With BLYP, we obtain for beta-W-type InNb$_3$ a volume per atom of 19.7 Å3/atom. Measurements on InNb3 (Pm-3n) find a volume of 18.64 Å³/atom (diffraction). Calculations on ordered SnS0.25Se0.25Te0.5 in No. 160 with r2SCAN yield a volume per atom of 29.5 Å3/atom. Calculations on Co2FeSi in Fm-3m with HSE06 yield a calculated electronic band gap of 0.00 eV. With r2SCAN, we obtain for AlGa$_2$ZnBa in I$\bar{4}$m2, No. 119 (-1% [001] uniaxial strain) a volume per atom of 22.0 Å3/atom. With r2SCAN+D4, we obtain for GaAl$_2$InAs$_2$Sb$_2$ in Pm, No. 6 (ε$_{biax}$ = -1.5% in the (010) plane) a calculated direct gap E$_g$,dir of 0.453 eV. Calculations on AlGaNAs in P3m1, No. 156 with PBEsol yield an electron-phonon resistivity at 300 K of 41.1 μΩ cm. Calculations on WNb$_6$ in C2/m, No. 12 with r2SCAN (remark: without LO-TO splitting) yield a highest phonon wavenumber at q = 0 (without LO–TO splitting) of 218 1/cm. With SCAN, we obtain for BaSc3Al8 in P3m1 a DOS within ~0.4 eV of E$_F$ of 0.555 states/eV per atom. Calculations on SrO in P4/nmm, No. 129 with r2SCAN+rVV10 yield a volume per atom of 16.1 Å3/atom. Measurements on SrO (Fm-3m) find a volume of 17.19 Å³/atom (298 K, diffraction). Calculations on ZnCu$_2$SiS$_2$Te$_2$ in C2, No. 5 with r2SCAN+SOC yield a volume per atom of 21.9 Å3/atom. With PBEsol, we obtain for MnZnF$_6$ in R$\bar{3}$, No. 148 (using the ZnIrF$_6$ cell parameters) a wavenumber of the lowest-lying optical phonon at the Brillouin zone centre (negative if imaginary) of 96.42 1/cm. Calculations on Sn$_2$Ir in Fm$\bar{3}$m, No. 225 with LDA (VWN) yield a DOS within ~0.4 eV of E$_F$ of 0.450 states/eV per atom. Calculations on Al$_3$Co$_4$Si in P4/mmm, No. 123 with r2SCAN yield a wavenumber of the lowest-lying optical phonon at the Brillouin zone centre (negative if imaginary) of -36.79 1/cm. Calculations on β-PtI$_2$ with r2SCAN (remark: doubtful: differences from other cells or methods may come from unequal k-meshes, smearings or other settings) yield a mean electronic dielectric constant ε$_∞$ of 7.409. With r2SCAN, we obtain for ZnHgMg$_2$Te$_4$ in Pmm2, No. 25 a calculated electronic band gap of 1.41 eV. With r2SCAN, we obtain for ZnHg$_2$CdS$_4$ in P3m1, No. 156 a calculated electronic band gap of 0.57 eV.